First-principles data

Q: What does DFT-PBEsol give for Al3P2As in Imm2?
A: The formation energy is -0.53 eV/atom.

Q: What does DFT-r2SCAN give for ZnTa2O6 in P42/mnm?
A: The volume per atom is 11.5 Å3/atom.
When ZnTa2O6 (Pbcn) is measured, the volume is 11.32 Å³/atom (diffraction).

Task: estimate the DFT-HSE06 result for PdCs$_2$H$_3$Cl in Amm2.
Answer: computed band gap E$_g$ 3.57 eV

Task: estimate the DFT-r2SCAN result for pyrite-type GeN$_2$ (at 10 GPa).
Answer: volume per atom 8.2 Å3/atom

Q: What does DFT-HSE06 give for CsCl$_2$ in C2/m (remark: without LO-TO splitting)?
A: The top zone-centre optical mode is 429 cm⁻¹.

Task: estimate the DFT-r2SCAN result for CaMnRhP2 in I-4m2 (+0.5% uniaxial strain along [100]).
Answer: electronic DOS in a window of about ±0.2 eV centered on the Fermi energy 0.369 states/eV per atom, E$_{strain}$ 0.283 meV per atom and uniaxial stress σ (positive in tension) 1.195 GPa

Task: estimate the DFT-PBEsol result for ordered Cd$_{0.25}$Zn$_{0.75}$S$_{0.25}$Te$_{0.75}$ in R3m.
Answer: Debye temperature derived from elastic moduli 221.7 K

Task: estimate the SevenNet-0 (machine-learned potential) result for Sc9Hf2Zr in Immm (-2.25% uniaxial strain along [010], other dimensions held).
Answer: lowest zone-center optical phonon frequency (negative if imaginary) 50.59 cm⁻¹

Q: What does DFT-PBEsol give for NbTiY$_2$Ge$_2$ in P$\bar{4}$m2?
A: The formation energy is -0.74 eV/atom.

Q: What does DFT-PBEsol give for AlIn3P4 in P-43m (-1% uniaxial strain along [111])?
A: The E$_{strain}$ is 0.859 meV per atom and the uniaxial stress σ (positive in tension) is -1.142 GPa.

Task: estimate the rev-vdW-DF2 result for In2BP3 in I-4m2.
Answer: lowest zone-center optical phonon frequency (negative if imaginary) 49.58 cm⁻¹

Task: estimate the DFT-r2SCAN result for TiMoGe2Si2 in C2.
Answer: formation energy -0.31 eV/atom

Q: What does OFR2 give for WPd2In in P4/mmm?
A: The computed band gap E$_g$ is 0.00 eV.

Q: What does MS2 give for LaRbSe$_2$ in R$\bar{3}$m?
A: The volume per atom is 34.0 Å3/atom.
In the lab, it shows a volume of 33.60 Å³/atom (153 K, diffraction).

Task: estimate the HSE12s result for CoPtO$_2$ in R$\bar{3}$m (at 15 GPa).
Answer: electronic DOS in a window of about ±0.2 eV centered on the Fermi energy 0.055 states/eV per atom

Task: estimate the DFT-r2SCAN result for Zn$_4$PbSSe$_4$ in I$\bar{4}$m2.
Answer: volume per atom 24.7 Å3/atom

Q: What does DFT-PBEsol give for ZrTl$_2$F$_6$ in P$\bar{3}$m1 (+1% biaxial strain in the (0001) plane)?
A: The lowest zone-center optical phonon frequency (negative if imaginary) is -30.15 cm⁻¹, the mean high-frequency relative permittivity is 3.049, the zero-frequency electronic refractive index (directional average) is 1.746 and the optical anisotropy Δn (n$_e$ − n$_o$) is -0.040.

Q: What does r²SCAN+SOC give for VMoN in P4/nmm?
A: The volume per atom is 11.0 Å3/atom.

Task: estimate the HISS result for Cd1 O2 Sr1 in Pnma, #62.
Answer: computed direct gap E$_g$,dir 2.838 eV

Task: estimate the r²SCAN+rVV10 result for C4 Cr1 Si1 Ti2 in P3m1, #156.
Answer: net magnetization 0.25 μ_B/atom

Task: estimate the DFT-HSE06 result for rhombohedral barium bismuth oxide in R$\bar{3}$.
Answer: volume per atom 16.4 Å3/atom
As measured, it has a volume of 16.58 Å³/atom (diffraction).

Q: What does HISS give for Cu$_3$AsTe$_4$ in I$\bar{4}$2m?
A: The computed band gap E$_g$ is 0.00 eV.

Q: What does DFT-r2SCAN give for WRuCN in Amm2?
A: The ρ is 12.37 g/cm³, the mean nearest-neighbour (NN) spacing is 2.061 Å, the a-axis lattice constant is 2.875 Å, the lattice parameter b is 5.626 Å, the lattice parameter c is 10.32 Å and the average distance from the Ru site to its 6 nearest neighbors is 2.268 Å.

Q: What does PBEsol+SOC give for PbFeF$_6$ in Fm$\bar{3}$m?
A: The electronic DOS in a window of about ±0.2 eV centered on the Fermi energy is 0.177 states/eV per atom, the maximum site-projected spin moment is 3.760 Bohr magnetons and the largest orbital moment magnitude on any atom is 0.017 Bohr magnetons.